HSEsol run on α-Ta5Si3 (I4/mcm) finished: volume = 15.5 Å³/atom; vs observed: volume = 15.44 Å³/atom (diffraction)
rev-vdW-DF2 run on Lu-In compound Lu₅In₃ (No. 193) finished: volume = 26.5 Å³/atom
revPBE+D3 run on calcite-type GaBO₃ finished: volume = 8.8 Å³/atom; vs observed: volume = 8.53 Å³/atom (100 K, diffraction)
vdW-DF3-opt2 run on antifluorite K₂O (No. 225) finished: volume = 21.4 Å³/atom; vs observed: volume = 22.22 Å³/atom (diffraction)
RPBE run on barium samarium titanium oxide BaSm₂Ti₄O₁₂ (No. 6) finished: volume = 13.1 Å³/atom
rVV10 run on Heusler Co₂TiAl finished: volume = 12.5 Å³/atom
r2SCAN+rVV10 run on GdPdBi (F-43m) finished: volume = 25.0 Å³/atom
PBE+D3 run on L12 ScRh₃ finished: volume = 14.6 Å³/atom; vs observed: volume = 14.83 Å³/atom (diffraction)
HSEsol run on β-NiAl finished: volume = 11.5 Å³/atom; vs observed: volume = 11.96 Å³/atom (diffraction)
PBE run on columbite CoNb₂O₆ finished: volume = 11.5 Å³/atom; vs observed: volume = 11.32 Å³/atom (diffraction)
BLYP run on pyrochlore Sn₂Ta₂O₇ finished: volume = 14.4 Å³/atom; vs observed: volume = 13.04 Å³/atom (diffraction)
MACE-MPA-0 (a learned potential that was trained on PBE), at its own relaxed structure and not DFT's run on orthorhombic PdS₂ finished: volume = 22.7 Å³/atom; vs observed: volume = 18.99 Å³/atom (diffraction)
rev-vdW-DF2 run on cubic BaTiO3 (Pm-3m) finished: volume = 12.8 Å³/atom; vs observed: volume = 12.86 Å³/atom (diffraction)
PBE0 run on Cd4P2I3 (Pbca) finished: volume = 29.6 Å³/atom; vs observed: volume = 28.83 Å³/atom (diffraction)
B3LYP run on hafnium germanide Hf₃Ge₂ (No. 127) finished: volume = 19.4 Å³/atom
PBE+D3 run on barium iron fluoride BaFeF₄ (No. 36) finished: volume = 15.4 Å³/atom; vs observed: volume = 15.33 Å³/atom (diffraction)
r2SCAN+D3 run on Ho-Au compound HoAu₂ (No. 139) finished: volume = 20.1 Å³/atom; vs observed: volume = 20.15 Å³/atom (diffraction)
r2SCAN+rVV10 run on wakefieldite (CeVO₄) finished: volume = 14.5 Å³/atom; vs observed: volume = 14.83 Å³/atom (diffraction)
BLYP run on AgBiP2S6 (P-1) (remark: it relaxed far from the starting structure) finished: volume = 48.9 Å³/atom; vs observed: volume = 21.67 Å³/atom (293 K, diffraction)
MS2 run on LiCrGe2O6 (P21/c) finished: volume = 10.8 Å³/atom; vs observed: volume = 10.79 Å³/atom (295 K, diffraction)
revPBE run on åkermanite (Ca₂MgSi₂O₇) finished: volume = 13.5 Å³/atom; vs observed: volume = 12.81 Å³/atom (300 K, diffraction)
LDA run on layered perovskite Sr₂Nb₂O₇ (No. 36) finished: volume = 13.3 Å³/atom; vs observed: volume = 13.58 Å³/atom (diffraction)
B3LYP run on strontium gallium sulfide SrGa₂S₄ (No. 70) finished: volume = 25.0 Å³/atom
r2SCAN-L run on ZnBr2 (I41/acd) finished: volume = 30.7 Å³/atom; vs observed: volume = 29.42 Å³/atom (diffraction)